Simulation summary

With DFT-PBEsol, we obtain for Hf2CSb (R-3m) an elastic-constant Debye temperature TD of 260.4 K. With DFT-HSE06, we obtain for the (001) face of Co₂PtNi₂ (C2/m, no. 12) (d_slab = 4.0 Å) (remark: doubtful: it includes the strain energy of another functional's geometry) a surface energy per unit area of 1.8 J/m^2. Calculations on a Bi substitutional on Y (next to 5 P and 1 Se) in Y₄P₃Se (I4/mmm, no. 139) (1 of 16 replaced) with DFT (LDA) (remark: doubtful: it includes the strain energy of another functional's geometry) yield a substitution energy E_sub of 4.3 eV. With DFT-HSE06, we obtain for Cu6BiSbTe8 (Amm2) a calculated bandgap energy of 0.0 eV. With PET-MAD-S 1.6 (machine-learned potential), we obtain for Sc₆AsP₂Sb₂Bi (C2/m, no. 12) an E_f of -1.3 eV atom⁻¹. Calculations on a neutral Cs vacancy (next to 4 Cs, 3 Cu, 4 Rb and 3 Sb) in Cs3Rb2CuSb2 (R-3m) (32-atom cell, from the pure elements) with PBEsol+D3 (remark: doubtful: it includes the strain energy of another functional's geometry) yield a formation energy E_f of 1.7 eV. With DFT (LDA), we obtain for Al₅GaPAs₂Sb₃ (Cm, no. 8) (remark: doubtful: it includes the strain energy of another functional's geometry) an energy relative to the composition-weighted average of Ga₆PAs₂Sb₃ and Al₆PAs₂Sb₃ in their Cm forms of 9.083 meV atom⁻¹. In the lab, MnCr2S4 (Fd-3m) shows an ordered moment of 4.7 μB (powder, for Mn, 4.2 K, neutron diffraction). Calculations on MnCr₂S₄ (P1̄, no. 2) with DFT (LDA) yield a largest on-site spin moment of 3.473 Bohr magnetons. With DFT-HSE06, we obtain for a thin (001)-oriented layer of TaMo (approximately 11 Å thick, {110} in cubic notation, with niobium replacing the outermost tantalum) a calculated bandgap energy of 0.0 eV. Calculations on the (100) face of Ca₂AlF₈ (C2/m, no. 12) (d_slab = 4.4 Å) with WC yield an E_vac − EF of 6.7 eV. With r2SCAN+D3(BJ), we obtain for a sheet of HgI2 (I41/amd) (2 layers) an energy of cleavage of 0.2 J/m^2. With r2SCAN+rVV10, we obtain for a Ga substitutional on Ge in Cs₂GeF₂Cl₄ (I4/mmm, no. 139) (1 of 4 replaced) a substitution energy E_sub of 0.9 eV. Calculations on FePdP (P4/nmm) with DFT-PBEsol yield a lattice parameter a of 3.599 Å and a lattice constant c of 5.715 Å. Calculations on a Cr substitutional on Ge in Ga₂Ge₂O₇ (P2₁/c, no. 14) (1 of 8 replaced) with DD-RSH-CAM yield a calculated maximum gap around the Fermi energy of 6.448 eV, a calculated energy gap between occupied and unoccupied states of 6.448 eV, a net spin magnetization integrated over the cell of 2 Bohr magnetons and a largest on-site spin moment of 1.697 Bohr magnetons. With DFT-r2SCAN, we obtain for SrCa3SiGe (Pm) an E_f of -0.6 eV atom⁻¹. With DFT-HSE06, we obtain for KAuBr₃ (C2/m, no. 12) (remark: doubtful: it includes the strain energy of another functional's geometry) an E_f of -1.0 eV atom⁻¹.